compound, space group, system, method, remark, maximum atom-resolved spin moment [μ_B], experiment
Be2Pr2GeO7, P-421m, -, TM, not the ground state, 1.897, -
cotunnite-type MnF₂(001), Pnma, 3.4 Å thick layer, vdW-DF2, not the ground state, 4.556, -
monoclinic ZrO₂, -, "substitutional vanadium impurity at the Zr site, 1/8 substitution", HSE06, "doubtful: differences from other cells or methods may come from unequal k-meshes, smearings or other settings", 0.814, -
SrMn₂SiGe, Cmcm, -, PBEsol+SOC, doubtful: the result may owe much to the strain of another method's geometry, 3.222, -
FeSO₄(100), Pmn2₁, 8.9 Å thick layer, PBEsol, not the ground state; doubtful: the result may have an error that comes from the set-up or the analysis, 3.447, -
NiSb15Te12, Cm, -, SOGGA, doubtful, 0.062, -
Rb₂OsF₂Br₄, C2/m, -, r²SCAN, -, 1.145, -
Na6CoSe4, P63mc, "neutral Se vacancy (7-fold site), 44-atom cell", r²SCAN+rVV10, -, 2.409, -
YFeF6, C2/m, "sheet, 2 layers", LDA, -, 4.257, -
aluminum oxide Al₂O₃, Pbcn, "substitutional Mo impurity at the Al site (Mo_Al), doped with 6.25% molybdenum", PBEsol+SOC, "doubtful: differences from other cells or methods may come from unequal k-meshes, smearings or other settings", 2.391, -
rubidium manganese fluoride Rb₂MnF₅, P4/mmm, -, PBEsol+U, -, 3.678, "ordered moment 3.3 μB (for Mn, give or take 0.1, by neutron diffraction, on a powder)"
LaRuSbO₆, P312, -, r²SCAN+D3(BJ), -, 1.297, -
rubidium nickel bromide RbNiBr₃, P6₃/mmc, -, WC, not the ground state, 1.372, -
potassium gadolinium telluride KGdTe₄, P4/nbm, "(100) surface, 13.5 Å thick layer", PBEsol, -, 6.985, -
PtPdF5, C2/c, "Ir substituting for Pt, 1 in 4", HSE12s, -, 1.370, -
rubidium lithium chromium iodide Rb₂LiCrI₆, -, "film, in (101̄0) orientation,, approximately 14 Å thick, indexed in the ordered unit cell, with Br on the outermost I sites", HSE06, -, 3.120, -
Ru-Ag-Cu compound RuAgCu₂, -, "film, in (112̄0) orientation,, ~8 Å thick", PBEsol, doubtful, 0.319, -
Sc-Rh-Zn compound ScRhZn₄, F4̄3m, "neutral Rh vacancy defect (v_Rh), 24 atoms/cell", r²SCAN+D3(BJ)-ATM, -, 0.091, -
TbAl2Ge2, P-3m1, -, HISS, -, 5.538, -
yttrium manganese carbide YMnC₂, P6₃/mmc, "(112̄0) surface, 6.7 Å thick layer", HSE06, doubtful: the result may have an error that comes from the set-up or the analysis, 3.134, -
B1 SrO, -, "substitutional As impurity at the O site (As_O), 1/16 substitution", PBEsol, -, 0.311, -
zirconium hafnium oxide Zr₃HfO₈, Pmm2, "substitutional N impurity at the O site (N_O) (site 1 of 6), doped with 12.5% nitrogen", r²SCAN, doubtful, 0.564, -
manganese sulfide MnS₂, P3̄m1, "isolated sheet, 3L", SCAN+rVV10, -, 3.141, -
NiSb₂O₆, P4₂/mnm, -, HISS, -, 1.783, "ordered moment 1.6 μB (for Ni, 1.5 K, neutron powder diffraction)"